DFT results

rock-salt zinc selenide, (001) plane strained biaxially by +3%; GGA-PBEsol; wavenumber of the lowest-lying optical phonon at the Brillouin zone centre (negative if imaginary) -57.85 1/cm
NiCu (space group Pm-3m); mTASK; calculated bandgap energy 0.0 eV
Mg2TeH2 (space group I4/mmm); r²SCAN-L; calculated bandgap energy 0.0 eV
Al4CS4 (space group Cmc21); evGW0@r²SCAN; calculated bandgap energy 4.1 eV
SrYAuSTe2 (space group Cmcm), in the unit cell of SrLaAuSTe2; r²SCAN (remark: without LO-TO splitting); maximum zone-center phonon frequency (no LO-TO splitting) 197 1/cm
CsLiMnTe2 (space group I-4m2), ε_biax = +1.6% in the (001) plane, all other strains zero; HSEsol (remark: not the ground state); largest on-site spin moment 4.633 μ_B; energy difference ΔE with respect to the unstrained lattice 2.699 meV per atom; average of the two in-plane principal stresses (tension taken as positive) 0.819 GPa
TaPt (space group Pmma); GGA-PBEsol; formation energy -0.6 eV/atom
SrRuP (space group P4/nmm), -1.6% biaxial strain in the (001) plane; HSE; volume per atom 24 Å^3/atom
BeZn3S4 (space group P-43m); PET-OMat-S (machine-learned potential); volume per atom 19 Å^3/atom
LaCr2Si2C (space group P4/mmm), -0.5% [001] uniaxial strain; SevenNet-0 (machine-learned potential); volume per atom 15 Å^3/atom
MgB2C2 (space group Pnnm), +3.6% shear deformation between [010] and [001]; GGA-PBEsol; energy difference ΔE with respect to the unstrained lattice 2.355 meV per atom; σ_shear 2.286 GPa
CuAlC4N4 (space group P-43m); BLYP+U; relative permittivity εr (electronic contribution, averaged over directions) 2.511; isotropically averaged refractive index n(λ → ∞) 1.585; Δn (ne − no) 0.000
CaCdO2 (space group P3121); HSE (remark: without LO-TO splitting); maximum zone-center phonon frequency (no LO-TO splitting) 522 1/cm
Lu2InSn3O6 (space group C2/m), (010) plane strained biaxially by -2%; HSE (remark: doubtful); energy difference ΔE with respect to the unstrained lattice 9.499 meV per atom
ordered Mg0.2Zn0.8O (space group C2/m); GGA-PBEsol (remark: without LO-TO splitting); maximum zone-center phonon frequency (no LO-TO splitting) 506 1/cm
molybdenum (space group Ibam); r²SCAN; volume per atom 16 Å^3/atom [measured: Mo (Im-3m): volume = 15.57 Å³/atom (diffraction)]